First-principles data

Compound; Symmetry; Case; Functional; Remark; Result; expt.
orthorhombic CdKScTe3; Cmcm, orthorhombic; -; HSE; -; "frequency of the highest optical mode at Γ calculated with the HSE06 hybrid functional, neglecting LO–TO splitting 228 cm-1; Raman scattering efficiency of the strongest peak above 50 cm⁻¹ (HSE06) 1202.3 10⁻⁹ per cm and steradian; sum of HSE06 scattering efficiencies of all Raman peaks above 50 cm⁻¹ excluding longitudinal optical phonons 3020.7 10⁻⁹ per cm and steradian; strongest-peak-to-total Raman area ratio A_peak/A_total (HSE06) 40 %"; -
tetragonal HfO4Si; I4_1/amd, tetragonal; -; G0W0 with spin-orbit coupling; -; computed electronic band gap 8.24 eV; HfO4Si (amorphous): band gap 6.0 eV
beta-GeS2; P2_1/c, monoclinic; -; HSE06+D3; -; cell volume per atom 24.7 Å³/atom; volume 25.78 Å³/atom (diffraction)
tetragonal AgO4Re; I4_1/a, tetragonal; -; r²SCAN; -; cell volume per atom 13.9 Å³/atom; volume 14.18 Å³/atom (297 K, diffraction)
hexagonal La4Pt3Te; P6_3/mmc, hexagonal; -; r²SCAN+rVV10; -; "G 30 GPa; Young's modulus 79 GPa"; -
tetragonal LaOPZn; P4/nmm, tetragonal; (101) surface plane; r²SCAN; -; specific surface energy 0.89 J/m²; -
Dy6Ni2Si; Immm; -; r²SCAN; -; cell volume per atom 23.9 Å³/atom; -
trigonal Bi2Ge2S5; P-3m1, trigonal; -; rev-vdW-DF2; -; formation enthalpy -0.34 eV atom⁻¹; -
orthorhombic HoPt4; Cmmm, orthorhombic; -; r²SCAN; -; "ρ_ph(300 K) along the best-conducting direction (r2SCAN) 19.86 μΩ cm; maximum-to-minimum directional resistivity ratio from the r²SCAN functional 2.20; ρ_ph(77 K) from Ziman's formula with r2SCAN 5.03 μΩ cm; temperature coefficient of resistivity (TCR) due to electron-phonon scattering at 300 K, calculated with r2SCAN 0.346 % per K; r2SCAN Drude scattering time τ at 300 K 14.7 fs; plasma energy ħω_p (r2SCAN) 3.65 eV"; -
Mg7SiN6; Ibam; (233) surface; r²SCAN; perhaps lowered by a distortion; specific surface energy 1.64 J/m²; -
tetragonal Ag2Ge2Sm; I4/mmm, tetragonal; -; r²SCAN; -; cell volume per atom 20.0 Å³/atom; -
Ti4InC2; Cmcm; -; r²SCAN; the magnetic order is undecided; magnetic moment per atom 0.00 μB per atom; -
monoclinic AgGaSeTe; Cc, monoclinic; (22-3) surface plane; r²SCAN+rVV10; -; specific surface energy 0.47 J/m²; -
tetragonal ordered BeSn0.5Ge0.5P2; I-4, tetragonal; -; strained cells' stresses (r²SCAN); -; longitudinal elastic stiffness given to AMSET 167 GPa; -
tetragonal AgGaTe2; I-42d, tetragonal; temperature: 300; Boltzmann equation in r²SCAN; -; "mean phonon thermal conductivity at 300 K calculated with the r2SCAN functional 1.72 W/(m·K); minimum over directions of the lattice thermal conductivity κ_l at 300 K from r2SCAN Boltzmann transport 1.72 W/(m·K); κ_L anisotropy (max/min) at 300 K from the r²SCAN phonon BTE 1.00; r2SCAN BTE mode-averaged phonon linewidth normalized by frequency at 300 K 3.10 %; wave-like tunneling fraction of the lattice thermal conductivity at 300 K from the Boltzmann transport equation with r2SCAN 4.93 %"; thermal conductivity 1.7 W/(m K) (polycrystal, 300 K)
hexagonal AlInS3; P6_1, hexagonal; -; Slack's formula on r²SCAN's elastic constants; -; κ_lat at 300 K from Slack's equation 1.31 W/(m·K); -
trigonal ClF2N3Sr6; P-3m1, trigonal; -; HSE; -; computed minimum direct band gap 2.78 eV; -
Cu2Al2Te3Se; C2; -; Boltzmann equation in r²SCAN; -; "wave-like tunneling fraction of the lattice thermal conductivity at 300 K from the Boltzmann transport equation with r2SCAN 0.92 %; κ_L anisotropy (max/min) at 300 K from the r²SCAN phonon BTE 1.15; minimum over directions of the lattice thermal conductivity κ_l at 300 K from r2SCAN Boltzmann transport 7.08 W/(m·K); r2SCAN BTE mode-averaged phonon linewidth normalized by frequency at 300 K 1.44 %; average κ_L at 300 K (BTE, r2SCAN) 7.67 W/(m·K)"; -
monoclinic Ni4P4Ti3; Pm, monoclinic; -; r²SCAN; -; formation enthalpy -1.02 eV atom⁻¹; -
Mg2PN3; Cmc21; temperature: 300; HSE; -; BTE-predicted c-direction phonon thermal conductivity κ_ph at 300 K in HSE06 32.47 W/(m·K); -
trigonal Mg2O7Rb2Si2; P-31m, trigonal; -; HSE; -; computed electronic band gap 6.91 eV; -
orthorhombic ErGeIr; Pnma, orthorhombic; -; r²SCAN; 4f moments left out; magnetic moment per atom 0.00 μB per atom; -
orthorhombic Cs2S3; Cmc2_1, orthorhombic; -; the Bethe-Salpeter equation for an X-ray absorption spectrum (on r²SCAN's bands); at one of S's 2 sites; S K-edge XANES first-peak cross section (BSE) 0.32 Mb; -
triclinic BiO5SrV; P-1, triclinic; -; r²SCAN with the gap of HSE06, with independent particles; -; "film extinction coefficient at 365 nm 0.00; optical constant n of the film at a wavelength of 365 nm 2.25"; -